Simulation summary

| formula | space group | case | theory | remark | result | experimental value |
|---|---|---|---|---|---|---|
| In$_3$SbSe$_2$ | I4/mmm | neutral Se$_{\mathrm{i}}$ center, supercell of 30 atoms | HSE06 | - | average DOS within approximately ±0.4 eV of the Fermi level 0.268 states/eV per atom | - |
| Ti$_4$Au$_4$Al$_3$Tl | P-43m | - | r²SCAN | - | m$_e$* 0.76 m₀ | - |
| MgZnSe$_2$ | Cm | Al$_{\mathrm{Zn}}$ center (site 1 of 4), substitution level 1/8 | r²SCAN | - | a-axis length 27.70 Å; unit-cell parameter b 4.172 Å; lattice parameter c 7.096 Å; average distance from the impurity site to the 4 nearest atoms 2.453 Å; change in cell volume per atom 0.979 % | - |
| GaInSbAs | P1 | - | PBEsol | - | 589 nm reflectivity 42.32 %; real refractive index (589 nm) 3.933; imaginary part of the refractive index at 589 nm 1.715; real refractive index (193 nm) 0.805; imaginary part of the refractive index at 193 nm 2.244 | - |
| Hf$_4$ZrC$_2$N$_3$ | C2/m | (110) slab, 9.1 Å thick film | r²SCAN | - | electron work function 3.88 eV | - |
| wolframite-type indium niobate | - | Hg$_{\mathrm{In}}$ center, substitution level 1/4 | r²SCAN | - | a-axis length 4.886 Å; unit-cell parameter b 5.855 Å; lattice parameter c 5.167 Å; average distance from the impurity site to the 6 nearest atoms 2.256 Å; change in cell volume per atom 1.798 % | - |
| TbAgTe$_2$ | P-42$_1$m | - | PET-OMat-S (machine-learned potential) | not the ground state | atomic volume 30.1 A^3/atom | - |
| Tl$_2$ZrSe$_3$ | P2$_1$/m | (010) slab, 6.0 Å thick film | PET-OMAD-S (machine-learned potential) | - | surface formation energy 0.44 J/m² | - |
| PtSSe | C2/m | sheet, 1 layer | r²SCAN+D3(BJ) | - | IP 6.19 eV | - |
| palladosilicide (palladium silicide) | - | Al$_{\mathrm{Pd}}$ center (11-fold site), Al doping level: 2.78% | vdW-DF3-opt2 | - | average DOS within approximately ±0.4 eV of the Fermi level 0.166 states/eV per atom | - |
| CdSnS$_2$ | P6$_3$mc | - | r²SCAN+SOC | doubtful: it includes the strain energy of another functional's geometry | heat of formation -0.53 eV atom⁻¹ | - |
| Sr$_2$IrCoSi$_2$ | P-4m2 | - | HSE12s | - | average DOS within approximately ±0.4 eV of the Fermi level 0.415 states/eV per atom | - |
| Mg$_2$IrAl$_3$ | R-3m | - | r²SCAN | - | a-axis length 5.250 Å; lattice parameter c 12.51 Å | - |
| NiAuSn$_4$ | P2$_1$/c | (001) slab, 13.2 Å thick film | r²SCAN | - | calculated bandgap energy 0.00 eV | - |
| La2SbTe3 | P4/nmm | (100) surface, 11.1 Å film | r²SCAN | - | average DOS within approximately ±0.2 eV of the Fermi level 0.456 states/eV per atom | - |
| Ta3W3Mo | Cm | Re substituting for W (site 1 of 3), 1 in 12 | LDA | - | average DOS within approximately ±0.4 eV of the Fermi level 0.593 states/eV per atom | - |
| TaWNi12Ga2 | I4/mmm | - | LDA | - | average DOS within approximately ±0.4 eV of the Fermi level 0.551 states/eV per atom | - |
| Hg2SeTe | Pmn21 | (110) surface, 12.0 Å film | PBEsol+D3 | doubtful: it includes the strain energy of another functional's geometry | surface formation energy 0.46 J/m² | - |
| Cu2Ru3O8 | C2/m | (100) surface, 9.4 Å film | r²SCAN+rVV10 | - | net magnetic moment μ 0.15 μ_B/atom | - |
| PbSn$_4$S$_5$ | I4 | (100) slab, 13.7 Å thick film | HSE06 | doubtful: the cells may differ in a second way, such as a distortion that only some of them made, so their differences needn't come from the stated change | calculated bandgap energy 1.24 eV | - |
| HfZr$_3$N$_2$ | Amm2 | C$_{\mathrm{N}}$ center (next to 1 Hf and 5 Zr), substitution level 1/8 | HSE06 | - | average DOS within approximately ±0.4 eV of the Fermi level 0.355 states/eV per atom | - |
| Sr$_3$CaS$_4$ | Cmmm | - | DD-RSH-CAM | - | calculated bandgap energy 4.06 eV | - |
| MgIr$_8$ | - | slab model of the (110) surface, around 12 Å thick, {100} surface in the parent cubic setting | HSE06 | - | calculated bandgap energy 0.00 eV | - |
| Heusler UNi$_2$Sn | - | - | r²SCAN | doubtful: a missing or small moment may come from starting with too little spin, or none | average DOS within approximately ±0.4 eV of the Fermi level 1.393 states/eV per atom | - |
| Ir$_2$PdGa$_3$ | P4/mmm | (101) slab, 5.6 Å thick film | PBEsol | - | surface formation energy 1.89 J/m² | - |
| PtNi$_2$Sn$_4$ | R-3m | neutral V$_{\mathrm{Sn}}$ center (10-fold site), supercell of 28 atoms | HSE06 | - | average DOS within approximately ±0.4 eV of the Fermi level 0.306 states/eV per atom | - |
| Pt$_3$Sn$_2$ | Pnma | (110) slab, 8.9 Å thick film | LDA | doubtful: it includes the strain energy of another functional's geometry | surface formation energy 1.58 J/m² | - |
| CoNi$_5$ | P2/m | (001) slab, 6.0 Å thick film | PBEsol | - | electron work function 5.09 eV | - |
| V4AuC3 | P63/mmc | - | PBEsol | - | bulk modulus K 254 GPa | - |
| RuSnSe | P21/c | (100) surface, 11.8 Å film | HSE06 | - | calculated bandgap energy 0.20 eV | - |
| CaPS$_3$ | P2$_1$/c | Se$_{\mathrm{S}}$ center (site 2 of 3), substitution level 1/24 | LDA | - | calculated width of the largest electronic gap close to E$_F$ 2.918 eV; calculated electronic gap between occupied and empty levels 2.918 eV | - |
| scheelite-type holmium orthovanadate | - | (001) slab, 11.1 Å thick film | HSE12s | - | calculated bandgap energy 4.56 eV | bulk HoVO4 (I41/amd): band gap = 3.79 eV (optical absorption) |